Calculated properties

| crystal | symmetry | system | theory | remark | result | observed |
|---|---|---|---|---|---|---|
| monoclinic Cu3Sn4 | #12 | - | r²SCAN | - | bulk modulus K 80 GPa | - |
| B3 beryllium telluride | - | - | r²SCAN | - | heat of formation -0.47 eV per atom | - |
| Hf3TaWSi3N | P-31m | (10-12) surface | GGA-PBEsol | - | surface energy 2.62 J/m² | - |
| Mg3BeTe4 | Pmn21 | - | r²SCAN | - | net magnetization 0.00 Bohr magnetons per atom | - |
| monoclinic OsIrSiP7 | #4 | - | r²SCAN | - | net magnetization 0.00 Bohr magnetons per atom | - |
| orthorhombic Ag2HgSI2 | #36 | - | r2SCAN+rVV10 | - | bulk modulus K 30 GPa | - |
| tetragonal MnAl2Ge | #129 | - | r²SCAN | - | shear modulus μ 36 GPa; Young's modulus E 93 GPa | - |
| cubic Zn4TeO7 | #216 | (110) facet | r²SCAN | - | ionization potential (IP) 6.96 eV | - |
| Hf2TaW3 | P63/mmc | (0001) surface | r²SCAN | - | E_vac − EF 3.03 eV | - |
| monoclinic TiV2MoO10 | #4 | - | r2SCAN+rVV10 | - | average volume per atom 14.9 Å³ per atom | - |
| tetragonal thallium gallium ditelluride | #140 | - | r2SCAN+rVV10 | - | crystal density 7.14 g cm⁻³; decomposition energy ΔEd (compound minus competing phases) -75 meV atom⁻¹; cohesive energy (E_coh) 3.02 eV per atom | - |
| monoclinic LiGa5S8 | #5 | - | an optimally tuned hybrid with spin-orbit coupling | - | calculated band gap 3.45 eV | - |
| Cu2CdGeSe2S2 | C2 | - | r²SCAN | - | heat of formation -0.47 eV per atom | - |
| monoclinic Ga3Al5Ge6SiAs9 | #8 | (010) facet | r²SCAN | on (010), with the saddle 0.74 eV below the gas | r2SCAN activation energy for NH3 dissociation from the gas phase 0.00 eV | - |
| tetragonal Ba3HgTe3 | #129 | - | r2SCAN+rVV10, harmonic | - | r2SCAN frequency of the lowest optical mode at Γ (negative values denote imaginary frequencies) 15 1/cm; highest Γ-point phonon frequency without LO-TO splitting (r2SCAN) 128 1/cm; lowest cell-doubling phonon frequency (r2SCAN, negative if imaginary) 7 1/cm; r²SCAN minimum phonon frequency (negative if imaginary, otherwise set to 0) 0 1/cm; maximum phonon energy ħω_max (r²SCAN) 139 1/cm; first moment of the normalized r2SCAN phonon density of states 74 1/cm | - |
| TcPt4 | R-3m | - | r²SCAN | - | heat of formation -0.08 eV per atom | - |
| Zr3O | R-3c | - | a learned potential, on slabs that it relaxed and DFT didn't | - | ⟨γ⟩_Wulff (MLIP-relaxed slabs, not DFT-relaxed) 2.11 J/m²; relative area of the predominant {hkl} family on the equilibrium crystal shape (ECS), from MLIP-optimized slabs without DFT reoptimization 54 %; equilibrium crystal shape (ECS) flatness (slabs relaxed by ML potential, not DFT) 1; equilibrium morphology elongation (slabs optimised with an ML potential, not with DFT) 1.05; Wulff shape sphericity (MLIP-relaxed slabs, no DFT relaxation) 0.97 | - |
| trigonal Y2Zr4C3N3 | #164 | - | r²SCAN | - | average volume per atom 13.4 Å³ per atom | - |
| Y6Mg3O2N2Se6F2 | P-1 | (-212) surface | r2SCAN+rVV10 | - | surface energy 0.78 J/m² | - |
| rhombohedral Ba2Bi12Te21 | #148 | (0001) facet | r2SCAN+rVV10 | - | surface energy 0.16 J/m² | - |
| cubic Ca3Mg3Te2O12 | #230 | - | r2SCAN+rVV10 | - | crystal density 4.28 g cm⁻³; decomposition energy ΔEd (compound minus competing phases) 22 meV atom⁻¹; cohesive energy (E_coh) 5.11 eV per atom | - |
| silica sodalite (silicon(IV) oxide) | #229 | (110) facet | r²SCAN | may be polar | surface energy 2.11 J/m² | SiO2 (phase not stated): mean surface energy = 0.287 J/m² (surface free energy in vacuo) |
| cubic PrRhTe | #216 | (110) facet | r²SCAN | 4f levels left out | ionization potential (IP) 3.33 eV | - |
| Ba3Ga2WO9 | P-3m1 | ion: H, by: interstitial, directions: 1 | a search for hops corrected in HSE06 (with a learned potential, which alone relaxed some or all structures) | - | HSE06 diffusion barrier for interstitial hydrogen along the most favourable path 0.33 eV | - |
| LaY(BO3)2 | R-3 | - | an estimate of Ce³⁺'s light (PBEsol ΔSCF and a learned potential's force constants) | - | estimated ΔE_Stokes(Ce³⁺) 0.15 eV; estimated bandwidth of each component of the Ce³⁺ emission doublet at 300 K 168 meV | - |
| tetragonal La5IrS4 | #87 | (001) facet | r²SCAN | - | molecular N2 adsorption energy (DFT, r2SCAN) -0.35 eV | - |
| tetragonal RbNb2W13Bi2 | #129 | - | r2SCAN+rVV10 | - | net magnetization 0.00 Bohr magnetons per atom | - |
| ScTaMnFeSi2 | Pmc21 | - | r²SCAN | - | shear modulus μ 92 GPa; Young's modulus E 230 GPa | - |
| orthorhombic Ba5NiBi2 | #55 | - | r²SCAN | - | bulk modulus K 24 GPa | - |
| orthorhombic Ac2CdO4 | #61 | - | r²SCAN | - | net magnetization 0.00 Bohr magnetons per atom | - |
| monoclinic AgInSi2O6 | #15 | - | HSE06 | - | calculated Eg (direct) 3.82 eV; calculated Eg^SOC 3.70 eV | - |
| Hf2Ge2SbTe | P4/nmm | - | r2SCAN+rVV10 | - | crystal density 9.98 g cm⁻³; decomposition energy ΔEd (compound minus competing phases) 4 meV atom⁻¹; cohesive energy (E_coh) 5.13 eV per atom; DOS at the Fermi level 0.24 per eV per atom | - |